Calculated properties

At the GGA-PBEsol level, W3Ti (space group Fm-3m) shows a magnetization M of 0.00 μB/atom.
According to r2SCAN+rVV10, C6O3N6 (space group P2_1/c) has a cell volume per atom of 12.3 Å³/atom. When C6O3N6 (P21/c) is measured, the volume is 13.90 Å³/atom (293 K, diffraction).
At the r2SCAN+rVV10 level, beryllium diphosphide (BeP2) (space group C2/c) shows a degree of elongation of the equilibrium particle shape of 1.01, an equilibrium crystal shape (ECS) flatness of 1.13, a Wulff area fraction of the main facet family of 42 %, a surface energy weighted by Wulff facet area fractions of 1.14 J m⁻², an energy of formation for a particle 5 nanometres in size of -0.253 eV atom⁻¹ and a sphericity of the Wulff shape of 0.907.
According to r²SCAN, D022 VNi3 (space group I4/mmm) has a calculated density of 8.68 g/cc, an E_compound − E_competing phases of -47 meV/atom, a cohesive energy (E_coh) of 4.88 eV atom⁻¹ and a density of states at the Fermi energy of 0.55 per eV per atom.